Simulation summary

As₂Se₃ (diarsenic triselenide) (space group P3̄m1); r²SCAN+rVV10; atomic volume 23.4 Å³/atom [measured: As2Se3 (P21/c): volume = 25.62 Å³/atom (diffraction)]
stibnite (diantimony trisulfide) (space group Pnma); PET-OMat-S+D3(BJ) (machine-learned potential); atomic volume 23.4 Å³/atom [measured: volume = 24.33 Å³/atom (225 K, diffraction)]
GaB₄As₂P₂Sb (space group P1); PET-OMAD-S (machine-learned potential); longitudinal sound speed in the polycrystalline material 6.935 km/s; polycrystalline transverse sound velocity 4.208 km/s; Debye temperature derived from elastic moduli 562.0 K
Ba₂CdSeO₆ (space group Fm3̄m); HSE06; enthalpy of formation -1.73 eV per atom
AuGaTe₂ (space group I4̄2d), +3.6% uniaxial deformation along [110]; LDA (remark: without LO-TO splitting); highest-frequency Γ mode without LO–TO splitting 204 cm^-1
AgAl4 (space group R-3m); PBEsol; wavenumber of the lowest-lying optical phonon at the Brillouin zone centre (negative if imaginary) 73.79 cm^-1
W₂NbAl (space group P4₂/mmc); SCAN (remark: doubtful: it includes the strain energy of another functional's geometry); enthalpy of formation -0.15 eV per atom
Nb₃Pd (space group Pm3̄n); PBEsol; ν (Hill average) 0.333; longitudinal sound speed in the polycrystalline material 5.676 km/s; polycrystalline transverse sound velocity 2.839 km/s; Debye temperature derived from elastic moduli 369.7 K
sodalite-type C4A3; HSE06; wavenumber of the lowest-lying optical phonon at the Brillouin zone centre (negative if imaginary) 76.90 cm^-1
YRu₂GeAs (space group I4mm); PBEsol+SOC; density of states N(E) averaged over approximately EF ± 0.4 eV 0.424 states/eV per atom
MgScNi (space group Cmcm); PBEsol; density of states N(E) averaged over approximately EF ± 0.2 eV 0.733 states/eV per atom; shear modulus (VRH average) 34.90 GPa; aggregate Young's modulus Y (VRH) 91.95 GPa; isotropically averaged Drude plasma energy 4.204 eV; ⟨ρλ⟩ (orientational average) 12.33 10⁻¹⁶ Ω m²; ν (Hill average) 0.318
ZrPdIn (space group P6₃/mmc); HSE06; calculated band gap Eg 0.00 eV
zinc-blende SiGe, +2% (110) biaxial strain; r2SCAN; theoretical density 3.803 g/cm3; average distance from each atom to its closest neighbor 2.415 Å; minimum first-shell distance around Ge 2.415 Å; first-shell Ge bond distance (max.) 2.439 Å; perpendicular strain ε⊥ along the (110) normal -0.756 %
Cu₂CdSnS₂Se₂ (space group C2), +0.75% (001) biaxial strain; r2SCAN; lattice parameter along the a axis 12.61 Å; cell parameter along the b axis 5.749 Å; unit-cell parameter c 5.677 Å; theoretical density 5.247 g/cm3; average distance from each atom to its closest neighbor 2.387 Å; minimum first-shell distance around S 2.288 Å
Sc2SiGeO7 (space group Cm); EV93; conduction-band effective mass 2.61 mₑ
CdZn₄S₅ (space group R3m); PBEsol; atomic volume 20.2 Å³/atom